First-principles data

compound, space group, system, observed, method, remark, result
SiGeO4, Cc, -0.8% biaxial strain in the (001) plane, -, r²SCAN, -, unit-cell edge length a 4.952 Å; lattice constant b 8.795 Å; c-axis length 8.431 Å; D_calc 2.979 g/cc; smallest first-neighbour distance of silicon 1.617 Å; d_max from Si to its first coordination shell 1.623 Å
ordered PtSSe0.5Te0.5, Pm, -, -, r2SCAN+D3(BJ), -, unit-cell edge length a 5.043 Å; lattice constant b 3.726 Å; c-axis length 6.465 Å; D_calc 9.034 g/cc; mean nearest-neighbour distance 2.481 Å; average bond length from Pt to its 6 closest atoms 2.506 Å
GaBP2, P3m1, +1% uniaxial strain along [1-100], -, r²SCAN, -, unit-cell edge length a 3.531 Å; c-axis length 5.915 Å; D_calc 3.727 g/cc; mean nearest-neighbour distance 2.083 Å; smallest first-neighbour distance of boron 1.980 Å; d_max from B to its first coordination shell 2.139 Å
ordered Ca2NCl0.5I0.5, R-3m, -, -, r²SCAN, -, unit-cell edge length a 3.739 Å; c-axis length 41.52 Å; D_calc 3.475 g/cc; mean nearest-neighbour distance 2.636 Å
Nb2Pt, I4/mcm, at 6 GPa, -, r²SCAN, -, unit-cell edge length a 6.333 Å; c-axis length 5.166 Å; D_calc 12.21 g/cc; mean nearest-neighbour distance 2.680 Å; smallest first-neighbour distance of niobium 2.728 Å; d_max from Nb to its first coordination shell 2.729 Å
AlBN2, Pm, at 2.5 GPa, -, r2SCAN+rVV10, -, unit-cell edge length a 3.097 Å; lattice constant b 2.772 Å; c-axis length 4.339 Å; D_calc 2.977 g/cc; mean nearest-neighbour distance 1.528 Å; smallest first-neighbour distance of aluminum 1.765 Å
Hf4C2AsTe, P-6m2, -, -, r²SCAN, -, unit-cell edge length a 3.473 Å; c-axis length 12.75 Å; D_calc 11.72 g/cc; mean nearest-neighbour distance 2.456 Å
KAgC2, P4/mmm, -0.75% biaxial strain in the (110) plane, -, HSE, -, unit-cell edge length a 4.303 Å; c-axis length 5.277 Å; D_calc 2.906 g/cc; mean nearest-neighbour distance 1.895 Å; smallest first-neighbour distance of potassium 3.090 Å; d_max from K to its first coordination shell 3.119 Å
CaSnTe2, P1, -, -, GGA-PBEsol, -, unit-cell edge length a 4.456 Å; lattice constant b 4.455 Å; c-axis length 6.307 Å; D_calc 5.491 g/cc; mean nearest-neighbour distance 3.147 Å; average bond length from Sn to its 3 closest atoms 3.149 Å
ordered In0.5Al0.5N, P-4m2, at 1.5 GPa, -, GGA-PBEsol, -, unit-cell edge length a 3.283 Å; c-axis length 4.684 Å; D_calc 5.584 g/cc; mean nearest-neighbour distance 1.969 Å; smallest first-neighbour distance of indium 2.129 Å; d_max from In to its first coordination shell 2.129 Å
cobalt digermanide, Cmce, +1.5% biaxial strain in the (001) plane, unstrained CoGe2 (face-centered orthorhombic): density 7.5 g/cm³, r²SCAN, -, unit-cell edge length a 10.95 Å; lattice constant b 5.687 Å; c-axis length 5.550 Å; D_calc 7.846 g/cc; mean nearest-neighbour distance 2.459 Å; smallest first-neighbour distance of germanium 2.459 Å
TaNiSi, F-43m, at 5 GPa, -, r²SCAN, -, unit-cell edge length a 5.586 Å; D_calc 10.20 g/cc; mean nearest-neighbour distance 2.419 Å; smallest first-neighbour distance of tantalum 2.419 Å; d_max from Ta to its first coordination shell 2.419 Å; ΔV/V -2.329 %
CaC2-type barium peroxide, -, -, "a = 3.816, c = 6.851 Å (C11, tetragonal), density 5.43 g/cm³ (tetragonal)", r²SCAN, -, unit-cell edge length a 3.810 Å; c-axis length 6.857 Å; D_calc 5.648 g/cc; mean nearest-neighbour distance 1.883 Å; smallest first-neighbour distance of oxygen 1.480 Å; d_max from O to its first coordination shell 1.480 Å
CsZnInBr2Cl4, C2, -, -, r²SCAN, -, unit-cell edge length a 6.717 Å; lattice constant b 11.20 Å; c-axis length 8.025 Å; D_calc 3.393 g/cc; mean nearest-neighbour distance 2.617 Å; cell angle beta (conventional cell) 94.52 deg
cadmium diarsenide, I4122, -, "a = 7.954, c = 4.678 Å, density 5.64 g/cm³ (tetragonal)", r²SCAN, -, unit-cell edge length a 8.050 Å; c-axis length 4.713 Å; D_calc 5.704 g/cc; mean nearest-neighbour distance 2.537 Å; smallest first-neighbour distance of cadmium 2.724 Å; d_max from Cd to its first coordination shell 2.724 Å
Ti3Ni2In, P4/mmm, -, -, r²SCAN, -, unit-cell edge length a 2.947 Å; c-axis length 10.53 Å; D_calc 6.824 g/cc; mean nearest-neighbour distance 2.638 Å; average bond length from In to its 12 closest atoms 2.999 Å
W2InGaO8, Imm2, -, -, r²SCAN, -, unit-cell edge length a 6.594 Å; lattice constant b 6.595 Å; c-axis length 6.250 Å; D_calc 8.312 g/cc; mean nearest-neighbour distance 1.959 Å; smallest first-neighbour distance of oxygen 1.909 Å
ordered Zn0.5Cd0.5O, P4/mmm, -, -, r²SCAN, -, unit-cell edge length a 3.201 Å; c-axis length 4.515 Å; D_calc 7.528 g/cc; mean nearest-neighbour distance 2.257 Å; smallest first-neighbour distance of zinc 2.257 Å; d_max from Zn to its first coordination shell 2.264 Å
Mg2ZnCdTe4, Pm, -, -, r²SCAN, -, unit-cell edge length a 7.419 Å; lattice constant b 4.511 Å; c-axis length 7.844 Å; D_calc 4.660 g/cc; mean nearest-neighbour distance 2.731 Å; cell angle beta (conventional cell) 90.08 deg
Ti2AlC MAX phase, P63/mmc, -, "a = 3.06, c = 13.647 Å (powder XRD), density 4.1 g/cm³ (211 MAX phase)", r²SCAN, -, unit-cell edge length a 3.055 Å; c-axis length 13.72 Å; D_calc 4.037 g/cc; mean nearest-neighbour distance 2.299 Å
Pd8Al, I4/mmm, -, -, r²SCAN, -, unit-cell edge length a 8.271 Å; c-axis length 3.869 Å; D_calc 11.02 g/cc; mean nearest-neighbour distance 2.716 Å
VPd2, Immm, -, "a = 2.75, b = 3.751, c = 8.25 Å (diffraction, on the paper's own axes)", r²SCAN, -, unit-cell edge length a 2.721 Å; lattice constant b 3.766 Å; c-axis length 8.262 Å; D_calc 10.35 g/cc; mean nearest-neighbour distance 2.681 Å; smallest first-neighbour distance of vanadium 2.682 Å
ordered In0.25Al0.75P0.5As0.5, P-4m2, +2% uniaxial strain along [110], -, r²SCAN, -, unit-cell edge length a 4.039 Å; c-axis length 11.29 Å; D_calc 3.676 g/cc; mean nearest-neighbour distance 2.442 Å; smallest first-neighbour distance of aluminum 2.406 Å; d_max from Al to its first coordination shell 2.449 Å
In4GaP4Sb, Imm2, -, -, r²SCAN, -, unit-cell edge length a 4.196 Å; lattice constant b 4.198 Å; c-axis length 29.82 Å; D_calc 4.897 g/cc; mean nearest-neighbour distance 2.546 Å
In4As3Bi, Amm2, -, -, r²SCAN, -, unit-cell edge length a 4.422 Å; lattice constant b 8.888 Å; c-axis length 12.56 Å; D_calc 6.006 g/cc; mean nearest-neighbour distance 2.681 Å
Hf3SnO8, I-42m, +3.6% biaxial strain in the (001) plane, -, r²SCAN, -, unit-cell edge length a 5.248 Å; c-axis length 10.29 Å; D_calc 9.161 g/cc; mean nearest-neighbour distance 2.068 Å; smallest first-neighbour distance of hafnium 2.105 Å; out-of-plane strain normal to (001) -1.847 %
MgZrCo, Cmcm, at 3 GPa, -, r²SCAN, -, unit-cell edge length a 3.131 Å; lattice constant b 17.02 Å; c-axis length 3.987 Å; D_calc 5.453 g/cc; mean nearest-neighbour distance 2.573 Å; smallest first-neighbour distance of magnesium 2.569 Å
SnCd3SSe3, R3m, -, -, r²SCAN, -, unit-cell edge length a 4.039 Å; c-axis length 39.56 Å; D_calc 6.459 g/cc; mean nearest-neighbour distance 2.831 Å; smallest first-neighbour distance of sulfur 2.769 Å; d_max from S to its first coordination shell 2.787 Å
NaBC, P63/mmc, +3% biaxial strain in the (0001) plane, -, r²SCAN, -, unit-cell edge length a 2.891 Å; c-axis length 8.298 Å; D_calc 2.533 g/cc; mean nearest-neighbour distance 2.000 Å; smallest first-neighbour distance of carbon 1.669 Å; d_max from C to its first coordination shell 1.669 Å
η-manganese(II) nitride, I4/mmm, -1.6% uniaxial strain along [001], "unstrained Mn3N2 (I4/mmm): a = 2.977, c = 12.265 Å (powder, XRD Rietveld refinement)", r²SCAN, -, unit-cell edge length a 2.970 Å; c-axis length 11.87 Å; D_calc 6.118 g/cc; mean nearest-neighbour distance 1.970 Å; smallest first-neighbour distance of nitrogen 1.911 Å; d_max from N to its first coordination shell 2.101 Å
HfZr5Ga3N3, Cm, -, -, r²SCAN, -, unit-cell edge length a 5.612 Å; lattice constant b 9.720 Å; c-axis length 7.295 Å; D_calc 7.649 g/cc; mean nearest-neighbour distance 2.413 Å; cell angle beta (conventional cell) 104.9 deg
MgFe2O3, C2/m, at 1.5 GPa, -, r²SCAN, not the ground state, unit-cell edge length a 5.124 Å; lattice constant b 9.085 Å; c-axis length 2.948 Å; D_calc 5.306 g/cc; mean nearest-neighbour distance 2.099 Å; smallest first-neighbour distance of iron 2.127 Å